DFT results

r2SCAN gives Zn3Te2Se in Cc a net moment of 0.00 μB/atom.

r2SCAN, of the electrons alone, at long wavelengths predicts that chalcopyrite CuGaS2 has a birefringence of 0.010 and a refractive index of 2.724. Measurements on it find a size of the birefringence of 0.0057 (ne < no) and a refractive index of 2.67 (chalcopyrite).

Boltzmann equation in r2SCAN+U gives spinel CoFe2O4 a mean width of the phonons, as a share of their frequency, in r2SCAN+U at 300 K of 1.7 %.

r2SCAN+rVV10 predicts that SrLa2Se4 in I-42d has a volume of 27.1 Å³/atom.

r2SCAN gives Y3ScO in Pm-3m a shear modulus of 38 GPa and a Young's modulus of 95 GPa.

r2SCAN gives the (101) facet of FeB2 in Pnma (spin-unpolarized) a surface energy of 2.90 J/m2.

r2SCAN+rVV10 predicts that AuPb2Sn in I-42m has a volume of 25.9 Å³/atom.

r2SCAN+U, with HSE06's ε∞ predicts that NbVO4 in P21/c has a static permittivity of 53.9.

r2SCAN gives the (01-11) facet of In2Te in P-3m1 a work function of 3.72 eV.

G0W0 from r2SCAN (with r2SCAN's spin-orbit coupling added) gives Ba2InNbO6 in Fm-3m a theoretical least direct gap by G0W0 with spin-orbit coupling of 5.62 eV and a theoretical excess of the least direct gap over the band gap by G0W0 with spin-orbit coupling of 0.06 eV.

r2SCAN+U gives Sr2CuAs2O8 in C2/m a shear modulus of 32 GPa and a Young's modulus of 87 GPa.

r2SCAN predicts that TaMoN in P4/nmm has an energy of formation of -0.89 eV/atom.

r2SCAN predicts that LiRhSnO4 in Imma has a lattice thermal conductivity along a at 300 K by the Boltzmann equation in r2SCAN of 22.57 W/(m K), a lattice thermal conductivity along b at 300 K by the Boltzmann equation in r2SCAN of 16.80 W/(m K), a lattice thermal conductivity along c at 300 K by the Boltzmann equation in r2SCAN of 19.56 W/(m K), a free path beyond which half of the heat is carried at 300 K by the Boltzmann equation in r2SCAN of 136.3 nm, a mean lattice thermal conductivity with one isotope of each element at 300 K by the Boltzmann equation in r2SCAN of 20.06 W/(m K) and a share of the heat-carrying phonons' scattering that is by four-phonon collisions at 300 K by the Boltzmann equation in r2SCAN of 6.2 %.

HSE06 predicts that Tl2SnAs2Se6 in P-3 has a theoretical least direct gap of 1.37 eV and a theoretical band gap with spin-orbit coupling of 1.10 eV. Experiment gives Tl2SnAs2Se6 (P-3) a band gap of 1.08 eV (powder, diffuse reflectance).

r2SCAN predicts that Y8InSe4 in I4/m has a shear modulus of 33 GPa and a Young's modulus of 85 GPa.

PBEsol predicts that the (01-15) facet of TiNb4Mo3 in R-3m has a surface energy of 2.79 J/m2.

HSE06 gives ZrSiPo in P4/nmm a theoretical band gap of 0.00 eV.

r2SCAN+U predicts that the (100) facet of Mg3MnO4 in I4/mmm has a surface energy of 0.97 J/m2.

r2SCAN gives Hf3ZrO in C2/c a shear modulus of 80 GPa and a Young's modulus of 202 GPa.

Boltzmann equation in r2SCAN+U gives K2NiO2 in I4/mmm a share of the lattice thermal conductivity that is tunnelling between modes at 300 K by the Boltzmann equation in r2SCAN+U of 5.00 % and a mean width of the phonons, as a share of their frequency, at 300 K by the Boltzmann equation in r2SCAN+U of 3.90 %.

r2SCAN gives NaPb2BiO6 in R3 a bulk modulus of 95 GPa.

r2SCAN gives sillimanite (Al2SiO5) (temperature: 300) a lattice thermal conductivity along c at 300 K by the Boltzmann equation in r2SCAN of 28.93 W/(m K). In the lab, Al2SiO5 (Pnma) shows a thermal conductivity of 10.8 W/(m K) (polycrystal, 97% dense, 308 K, steady-state).

r2SCAN+D4 predicts that Bi(HSeO3)(SeO3) in Cc has a bulk modulus of 25 GPa.

r2SCAN predicts that Ta2Cr3Al in R-3m has a volume of 14.0 Å³/atom.